Computed values

r²SCAN gives Al3InGa2As2P4 (space group C2) a direction-averaged hole mass m_h (harmonic mean) of 0.280 m_e, a maximum zone-centre phonon frequency ω_max of the modelled cell of 435.4 cm^-1 and a mixing energy relative to In2GaAsP2 and Al2GaAsP2 in the I-4m2 structure of 3.232 meV/atom.

revTPSS gives orthorhombic Na2GeCl4 (space group No. 65) (remark: doubtful) a direction-averaged hole mass m_h (harmonic mean) of 2.139 m_e.

r2SCAN+D3(BJ) predicts that rhombohedral Cd3ZnSTe3 (space group No. 160) has a direction-averaged hole mass m_h (harmonic mean) of 0.234 m_e.

r²SCAN predicts that tetragonal LaHf2NbO8 (space group No. 82) (remark: doubtful) has a direction-averaged hole mass m_h (harmonic mean) of 2.231 m_e.

PBEsol+SOC predicts that Rb2H4SeSI2 (space group Pmm2) has a direction-averaged hole mass m_h (harmonic mean) of 1.057 m_e.

WC predicts that tetragonal Cs2NaAuO (space group No. 123) (remark: doubtful) has a direction-averaged hole mass m_h (harmonic mean) of 1.308 m_e.

PBEsol gives orthorhombic BaSrCa2Si2 (space group No. 31) (remark: doubtful: the gap is so narrow that the bands may be inverted) a direction-averaged hole mass m_h (harmonic mean) of 0.264 m_e.

WC gives rhombohedral Sn3AsO4F3 (space group No. 146) a direction-averaged hole mass m_h (harmonic mean) of 1.599 m_e.

r²SCAN gives monoclinic Li2InRhO4 (space group No. 10) a direction-averaged hole mass m_h (harmonic mean) of 2.153 m_e.

revTPSS gives tetragonal GaAl4As5 (space group No. 82) a direction-averaged hole mass m_h (harmonic mean) of 0.231 m_e.

mBEEF predicts that GeHfO3 (space group P21/m) (remark: doubtful) has a direction-averaged hole mass m_h (harmonic mean) of 2.200 m_e.

r²SCAN gives hexagonal FrMnBr3 (space group No. 194) (remark: not the ground state; doubtful) a direction-averaged hole mass m_h (harmonic mean) of 1.287 m_e.

rVV10 predicts that Sr2TeI2 (space group P-3m1) has a direction-averaged hole mass m_h (harmonic mean) of 0.597 m_e, a Voigt–Reuss–Hill shear modulus of 9.47 GPa, an isotropic Young's modulus in the Voigt–Reuss–Hill (VRH) scheme of 24.43 GPa, an elastic modulus C11 of 35.68 GPa and an elastic modulus C12 of 13.26 GPa.

PBEsol+D3 predicts that monoclinic SbNSe (space group No. 14) (remark: doubtful: the cell isn't fully relaxed) has a direction-averaged hole mass m_h (harmonic mean) of 0.158 m_e.

BEEF-vdW predicts that monoclinic Pb2Sn2HgTe5 (space group No. 8) has a direction-averaged hole mass m_h (harmonic mean) of 0.206 m_e.

LAK predicts that tetragonal Ca2PdH4 (space group No. 139) has a direction-averaged hole mass m_h (harmonic mean) of 0.978 m_e.

PBEsol gives monoclinic CsK3NaH5 (space group No. 8) (remark: doubtful) a direction-averaged hole mass m_h (harmonic mean) of 2.261 m_e.

HSE06+D3(BJ) predicts that triclinic Po3Se2S4 (space group No. 1) has a direction-averaged hole mass m_h (harmonic mean) of 0.218 m_e, a maximum zone-centre phonon frequency ω_max of the modelled cell of 456.1 cm^-1 and a mixing energy relative to PoSe2 and PoS2 in the C2/m structure of 7.795 meV/atom.

r2SCAN+D4 predicts that tetragonal CdBeSSe (space group No. 115) has a direction-averaged hole mass m_h (harmonic mean) of 0.417 m_e.

r²SCAN gives K5PS (space group P4/mmm) (remark: doubtful) a direction-averaged hole mass m_h (harmonic mean) of 0.813 m_e.

r²SCAN predicts that triclinic BaAu2SiS3Se (space group No. 1) has a direction-averaged hole mass m_h (harmonic mean) of 0.507 m_e.

PBEsol gives trigonal Li2SrTe2 (space group No. 164) a direction-averaged hole mass m_h (harmonic mean) of 0.403 m_e, a Voigt–Reuss–Hill shear modulus of 19.25 GPa, an isotropic Young's modulus in the Voigt–Reuss–Hill (VRH) scheme of 47.91 GPa, an elastic modulus C11 of 55.66 GPa and an elastic modulus C12 of 16.95 GPa.

PBEsol predicts that orthorhombic Y3TaSe7 (space group No. 63) (remark: doubtful) has a direction-averaged hole mass m_h (harmonic mean) of 0.304 m_e.

r²SCAN predicts that monoclinic yttrium orthoaluminate (space group No. 11) has a direction-averaged hole mass m_h (harmonic mean) of 1.893 m_e, a Voigt–Reuss–Hill shear modulus of 61.56 GPa, an isotropic Young's modulus in the Voigt–Reuss–Hill (VRH) scheme of 161.8 GPa, a ν (Hill average) of 0.314 and a longitudinal wave speed c_L in a polycrystal of 7.466 km s⁻¹. Experimentally, YAlO3 (Pnma) has a longitudinal speed of sound of 8.13 km/s (at room temperature, from the elastic moduli and density).